DFT results

| Formula | Symmetry | Case | Theory | Remark | Result | measured |
|---|---|---|---|---|---|---|
| LiLa2RuO6 | P2_1/c, no. 14 | -1.5% biaxial strain parallel to (010) | DFT (PBE) | - | net magnetic moment μ 0.30 Bohr magnetons per atom | - |
| MnFeNi | Fmm2, no. 42 | - | MEAM (force field) | - | compression modulus 161 GPa | - |
| Th3Ge2 | P4/mbm, no. 127 | -0.75% biaxial strain parallel to (001) | DFT (r2SCAN) | - | a 7.938 angstrom; unit-cell parameter c 4.193 angstrom; density 10.57 g/cm^3; ⟨d_NN⟩ 2.948 angstrom; shortest Th nearest-neighbour distance 3.087 angstrom; largest Th–ligand distance in the first coordination shell 3.596 angstrom | unstrained Th3Ge2 (P4/mbm): a = 7.951, c = 4.194 Å (diffraction); unstrained Th3Ge2 (tetragonal, P4/mbm): density 10.48 g/cm³ |
| Mg3Cu2O4Cl2 | I4/mmm, no. 139 | - | DFT (PBEsol) | doubtful: it relaxed to a cell whose proportions differ from the given one's by over 8% | V/N 12.4 Å³ per atom | - |
| cubic BaTiO3 | Pm-3m, no. 221 | -0.8% uniaxial deformation along [110] | GW (G0W0@PBE) | - | computed lowest direct bandgap 3.126 eV | unstrained BaTiO3 (Pm-3m): band gap 3.41 eV (thermal gap from high-temperature equilibrium conductivity (above 600 C), conductivity minimum vs PO2) |
| HfSnSi2O8 | Immm, no. 71 | - | DFT (PBE) | - | density 6.476 g/cm^3; ⟨d_NN⟩ 1.855 angstrom; a 5.930 angstrom; unit-cell edge length b 6.376 angstrom; unit-cell parameter c 6.530 angstrom; mean distance between the hafnium site and the 6 closest atoms 2.062 angstrom | - |
| chlorargyrite (AgCl) | - | - | DFT (PBE) | - | energy difference ΔE with respect to the Cmcm phase -33.75 meV/atom | - |
| ordered In0.5Sc0.5N | P-4m2, no. 115 | -0.5% biaxial strain parallel to (001) | DFT (PBE) | - | computed E_g 1.36 eV | - |
| C3Si5 | P3m1, no. 156 | - | SCAN | - | D(E) averaged from about 0.2 eV below to about 0.2 eV above E_F 0.171 states/eV per atom | - |
| wurtzite LiCl | - | - | optB88-vdW | - | V/N 20.4 Å³ per atom | LiCl (Fm-3m): volume 17.00 Å³/atom (diffraction) |
| Ru5Mo | P-3m1, no. 164 | in the Ru5Co lattice | revPBE | - | D(E) averaged from about 0.4 eV below to about 0.4 eV above E_F 0.871 states/eV per atom | - |
| CoCu2 | P-3m1 | - | MACE-MPA-0 (machine-learned potential) | - | V/N 11.6 Å³ per atom | - |